DFT results

CuI (space group P3m1), sheet, 1 layer by PET-MAD-S 1.6+D3(BJ) (machine-learned potential) => cleavage energy 0.3 J/m2
lanthanum yttriate (LaYO$_3$) (space group P3m1), (11$\bar{2}$0) slab, 5.7 Å thick film by LDA => E$_{vac}$ − E$_{CBM}$ 1.6 eV
GeSb$_2$Se$_4$ (space group R3m), indium dopant on a germanium site, with 25% indium by rVV10 => lattice constant a 4.107 Å, c 39.36 Å, mean distance between the dopant and its 3 nearest neighbours 2.778 Å, lattice volume change on a per-atom basis 0.532 %
(0001)-oriented hexagonal gadolinium(III) oxide surface (space group P$\bar{3}$m1), 11.9 Å thick film by PET-OMat-S (machine-learned potential) => surface energy σ 0.7 J/m2
(100)-oriented LiSiNO surface (space group Pca2$_1$), 13.1 Å thick film by r²SCAN => ionization energy 6.2 eV
aluminium tantalate (AlTaO$_4$) (space group C2/m), (100) slab, 17.4 Å thick film by HSE06@PBE => E$_{vac}$ − E$_{CBM}$ 3.1 eV
HfTaSe$_4$ (space group C2/m), 2D form, thickness of 3 layers by LDA => cleavage energy 0.3 J/m2
(001)-oriented C49-titanium disilicide surface, 10.7 Å thick film by GGA-PBE (remark: doubtful: it includes the strain energy of another functional's geometry) => surface energy σ 1.5 J/m2
(11$\bar{2}$0)-oriented hexagonal iron monotelluride surface (space group P6$_3$/mmc), 4.0 Å thick film by LDA => D(E) averaged from about 0.4 eV below to about 0.4 eV above E$_F$ 1.517 states/eV per atom, DOS spin polarization near E$_F$ -42.53 %, largest atomic spin magnetic moment 1.254 μB
AlB3Sb3As (space group R3m) by PET-OMAD-S+D3(BJ) (machine-learned potential) => bulk modulus K 90 GPa
Sb$_2$STe$_2$ (space group R3m) by PET-MAD-S 1.6+D3(BJ) (machine-learned potential) => average volume per atom 30 Å3/atom
Al4TeSeS2 (space group P3m1), substitutional Ge on the Al site (site 3 of 4), 1-in-16 replacement by LDA (remark: doubtful: it includes the strain energy of another functional's geometry) => substitutional energy 1.0 eV
hafnium dioxide (HfO$_2$), thin film exposing the (100) face, roughly 9 angstroms thick by GGA-PBEsol => E$_{vac}$ − E$_{CBM}$ 1.8 eV
FeCoNi (space group I4mm), (100) surface, 3.7 Å film by r²SCAN => D(E) averaged from about 0.2 eV below to about 0.2 eV above E$_F$ 0.811 states/eV per atom, DOS spin polarization near E$_F$ -62.88 %, largest atomic spin magnetic moment 3.039 μB
B2 CoAl (space group Pm-3m) by GGA-PBE => lattice constant a 2.851 Å, D$_{calc}$ 6.156 g cm⁻³, average nearest-neighbor distance 2.469 Å, Al–neighbour distance averaged over the 8 closest atoms 2.469 Å [observed: a = 2.86 Å (CsCl type), density = 6.14 g/cm³ (B2, from lattice parameters)]
(11$\bar{2}$0)-oriented KCaCO$_3$F surface (space group P$\bar{6}$m2), 10.3 Å thick film by HSE06@PBE => theoretical direct band gap 5.655 eV
In5P2AsSb2 (space group Cm), (010) surface, 6.5 Å film by GGA-PBEsol => E$_{vac}$ − E$_{CBM}$ 4.6 eV
ruthenium metal (Ru), thin film exposing the (111) face, t ≈ 13 Å, outermost Ru atoms replaced with Rh by LDA => average nearest-neighbor distance 2.615 Å, z$_{max}$ − z$_{min}$ of the atomic positions 10.71 Å, minimum distance d$_{min}$ from a substitution site to any atom in the rest of the slab 2.615 Å
hexagonal La2O3 (space group P-3m1), (0001) surface, 12.4 Å film by PBE+D3(BJ) => E$_{vac}$ − E$_{CBM}$ 1.5 eV [observed: La2O3 (P-3m1): electron affinity = 1.9 eV]
(010)-oriented Ta$_2$As$_3$P surface (space group Cm), 8.3 Å thick film by r²SCAN => work function 4.7 eV
(110)-oriented zinc-blende cadmium(II) sulfide surface (space group F$\bar{4}$3m), 8.3 Å thick film by GGA-PBE => average nearest-neighbor distance 2.508 Å, slab thickness d between the centres of the outermost atoms 6.624 Å, minimum distance between any two atoms 2.491 Å
MoReS$_3$Te (space group P3m1), selenium dopant on a tellurium site, 1-in-4 replacement by PBE+D3(BJ) => substitutional energy -0.7 eV
Heusler Ni$_2$MgSn by GGA-PBEsol => average volume per atom 14 Å3/atom [observed: volume = 14.17 Å³/atom (diffraction)]
(010)-oriented HfZrS$_4$ surface (space group P2$_1$/c), 12.5 Å thick film by PET-OMat-S (machine-learned potential) => surface energy σ 0.3 J/m2